Calculated properties

O2S [Aea2], under uniaxial strain of +1.6% in the [100] direction / r²SCAN+D3(BJ) / onset of strong absorption (10 per μm) 3.823 eV / reflectance at 589 nm 7.854 % / refractive index at 589 nm 1.779 / extinction coefficient at 589 nm 0.000 / refractive index at 193 nm 1.192 / extinction coefficient at 193 nm 0.056; vs experiment: O2S (Aea2): refractive index 1.48 (film, at 670 nm, 85 K, two-angle laser interferometry)
CdHg4MgS6 [Cm], under uniaxial strain of -1.6% in the [100] direction / PBEsol / calculated band gap 0.31 eV
InNbS3 [P21/m], +0.5% biaxial strain in the (100) plane / r²SCAN+D3(BJ) / lattice constant a 7.710 Å / lattice constant b 3.369 Å / lattice constant c 8.147 Å / density 5.123 g/cm³ / mean distance to the nearest neighbour 2.622 Å / shortest distance from Nb to its first shell of neighbours 2.532 Å
FTl [Cmcm] / r²SCAN+rVV10 / formation energy -1.89 eV per atom; vs experiment: FTl (Pbcm): formation enthalpy -325 kJ/mol (298 K)
CMo2N3Zr2 [Imm2] / PBEsol+DMFT / largest lasting moment of a d shell in the paramagnet 0.196 μB / largest instantaneous moment of a d shell 1.711 μB / mass enhancement of the quasiparticles 1.153
Co3Cu7 [Cm], lattice parameters set to Rh3Cu7 values / PBEsol / density of states within about 0.2 eV of the Fermi level 0.735 states/eV per atom / spin polarisation near the Fermi level -56.30 % / largest spin moment on one atom 1.698 μB
Cs2F6Tc [P-3m1], sheared by +0.75% between the [1-100] and [0001] axes / r2SCAN / energy relative to the unstrained cell 0.060 meV/atom / shear stress 0.108 GPa
CF4 [C2/c], at 4 GPa / vdW-DF2 / volume 10.4 Å³ per atom; vs experiment: CF4 (C2/c) at ambient pressure: volume 13.28 Å³/atom (diffraction)
ordered In0.5Ga0.5Bi [C2/m], ε_biax = +0.8% in the (001) plane / r2SCAN / lattice constant a 7.016 Å / lattice constant b 5.472 Å / lattice constant c 11.97 Å / density 8.713 g/cm³ / mean distance to the nearest neighbour 2.895 Å / shortest distance from In to its first shell of neighbours 2.842 Å
Mg2NaAlSe4 [I-42m] / PBEsol (remark: without LO-TO splitting) / highest zone-center phonon 359 cm⁻¹
ordered In0.8Ga0.2N [I-4], ε_biax = +2.4% in the (001) plane / r²SCAN+D4 (remark: doubtful: the gap is so narrow that the bands may be crossed or inverted) / calculated smallest direct gap 0.038 eV; vs experiment: In0.8Ga0.2N (alloy, P63mc): band gap 0.98 eV (film, 10 K, photoluminescence)
La4NiO8 [Cmmm] / DD-r²SCANH / calculated band gap 2.62 eV